How well do first-principles methods describe ErZn5 (P63/mmc)?

Volume: calculated: r2SCAN 16.36 Å³/atom | lab: 17.28 Å³/atom (diffraction)